formula; symmetry; case; functional; remark; volume [A^3/atom]; experimental value
HfTiSi2O8; I-4m2, #119; -; MACE-MPA-0 (machine-learned potential); -; 10.5; -
copper tin oxide CuSn5O6; P4mm, #99; +1.2% biaxial strain in the (001) plane; LDA; -; 16.2; -
tantalum tungsten sulfide TaWS4; P-3m1, #164; +1.2% biaxial strain in the (0001) plane; PBE+D3(BJ); -; 18.5; -
Ge3Sn; P-4m2, #115; -2% biaxial strain in the (100) plane; rSCAN; -; 25.2; -
FeSi-type RuSi; -; +2% biaxial strain in the (001) plane; PET-MAD-S 1.6 (machine-learned potential); -; 13.3; -
Ta2VC3; Immm; -1.2% biaxial strain in the (001) plane; r²SCAN; -; 10.4; -
silver lithium zinc sulfide AgLiZnS2; I-4m2, #119; -; PET-OMat-S (machine-learned potential); -; 18.1; -
protoenstatite (MgSiO3); -; -; LDA; -; 10.5; volume = 10.76 Å³/atom (298 K, diffraction)
Mo2P3F3; Cmmm; -; r²SCAN; -; 20.2; -
indium aluminum antimonide In3AlSb4; Cm, #8; +2% biaxial strain in the (010) plane; PBEsol; -; 34.1; -
Fe; I4/mmm, #139; -2.4% biaxial strain in the (110) plane; PBEsol; -; 10.1; unstrained Fe (Im-3m): volume = 11.84 Å³/atom (diffraction)
tantalum carbide TaC; P6_3/mmc, #194; at 3 GPa; PBEsol; -; 12.8; TaC (Fm-3m) at ambient pressure: volume = 11.04 Å³/atom (diffraction)
FeCo5Pd2 intermetallic; P3m1, #156; -; LDA; -; 11.3; -
ZrSSe; P3m1, #156; -; r²SCAN+D3(BJ); -; 24.1; -
SnGeSi; Imm2; -; PET-OMAD-S (machine-learned potential); -; 25.3; -
full-Heusler Ni2MnSn; -; +0.8% biaxial strain in the (111) plane; MACE-MPA-0 (machine-learned potential); -; 14.1; unstrained Ni2MnSn (Fm-3m): volume = 13.85 Å³/atom (diffraction)
SnSi2O6; C2; -; rigid-ion Morse (force field); -; 14.8; -
AlGa4PAs4; Cm, #8; -; SevenNet-l3i5+D3(BJ) (machine-learned potential); -; 22.3; -
MoReP2Cl2; P-6m2; at 4 GPa; PBE+D3(BJ); -; 15.6; -
AuNi2Sn; Fm-3m; -; SevenNet-l3i5 (machine-learned potential); -; 14.9; -
gold iron vanadium oxide AuFeV2O7; C2, #5; -; PBE; -; 13.3; -
tantalum vanadium tungsten oxide TaV2WO8; Cmm2, #35; -; r²SCAN; "not the ground state; doubtful"; 10.9; -
SnGeSi14; P-42m, #111; +1.5% uniaxial strain along [001]; r²SCAN; -; 21.2; -
tin silicide Sn2Si3; C2/m, #12; -; LDA; -; 24.2; -